DFT results

| compound | space group | case | functional | remark | result | experimental value |
|---|---|---|---|---|---|---|
| Mg6 S1 Se1 Te4 | Cm, no. 8 | - | LAK | doubtful: it includes the strain energy of another functional's geometry | energy of mixing from Mg3SeTe2 and Mg3STe2 in the C2/m structure 1.062 meV/atom | - |
| Fe3Sn | Fm-3m | (110) surface, 6.3 Å film | PBEsol | - | work function 4.61 eV | - |
| Ge3 Si1 | R3m, no. 160 | - | HSE06@PBE | - | calculated smallest direct gap 0.750 eV | - |
| Cd1 Mn1 Se2 | R3m, no. 160 | - | MACE-MPA-0+D3(BJ) (machine-learned potential) | - | energy of formation -0.51 eV/atom | - |
| Ba1 Sn1 | Cmcm, no. 63 | - | SevenNet-l3i5 (machine-learned potential) | - | volume 40.7 Å³/atom | volume = 38.53 Å³/atom (diffraction) |
| Al3 As5 In2 | C2, no. 5 | - | PBE | - | hole mass (harmonic mean over directions) 0.164 m_e | - |
| Ba2FeTaO6 (barium iron tantalate) | P4/mmm, no. 123 | N substituting for O (N_{O}) (next to 1 Fe and 1 Ta), 8.33% N | PBEsol | - | density of states within about 0.4 eV of the Fermi level 0.185 states/eV per atom; spin polarisation near the Fermi level -72.90 %; net spin moment of the cell 6.999 μB; largest spin moment on one atom 3.552 μB | - |
| Ba3 Ca1 Cl4 F4 | I4mm, no. 107 | - | PBE | - | calculated band gap 5.38 eV | - |
| S1 Se2 Te1 Zr2 | Pm, no. 6 | isolated sheet, 1 layer | PBE+D3(BJ) | - | energy of formation -1.20 eV/atom | - |
| C1 Hf2 N2 Zr1 | P-3m1, no. 164 | - | PBE | - | density of states within about 0.2 eV of the Fermi level 0.264 states/eV per atom | - |
| rocksalt lithium chloride | Fm-3m, no. 225 | Ag substituting for Li (Ag_{Li}), 1 in 27 | r2SCAN | - | substitution energy 3.11 eV | - |
| Cu1 Ni2 Ru2 | C2/m, no. 12 | (001) surface, 16.1 Å film | PBE | - | density of states within about 0.2 eV of the Fermi level 1.384 states/eV per atom | - |